DFT results

## Pb2GeTeSe2 (space group #156)
DFT-HSE06 results
calculated least direct gap: 0.88 eV
calculated band gap with spin-orbit coupling: 0.48 eV

## Nd2Sn2O7 (space group #14)
DFT-HSE06 results
remark: 4f levels left out
calculated least direct gap: 3.92 eV
experimental value: Nd2Sn2O7 (pyrochlore, Fd-3m): band gap 3.5 eV

## SrTiGeO5 (space group #14)
DFT-HSE06 results
calculated least direct gap: 4.87 eV
density: 4.66 g/cm³
energy above competing phases: -22 meV/atom

## IrGa3 (space group P42/n)
r²SCANh results
calculated least direct gap: 0.80 eV
density: 9.80 g/cm³
energy above competing phases: 12 meV/atom

## Cu3Ta7O19 (space group #176)
DFT-HSE06 results
calculated least direct gap: 2.63 eV

## Gd3CuO6 (space group #2)
DFT-HSE06 results
calculated least direct gap: 2.50 eV
calculated band gap with spin-orbit coupling: 2.15 eV

## Ti3Sn2O10 (space group #35)
DFT-HSE06 results
calculated least direct gap: 3.40 eV

## palmierite-type Sr3V2O8
DFT-r2SCAN results
calculated least direct gap: 4.25 eV
experimental value: band gap 3.75 eV (powder, UV-vis diffuse reflectance)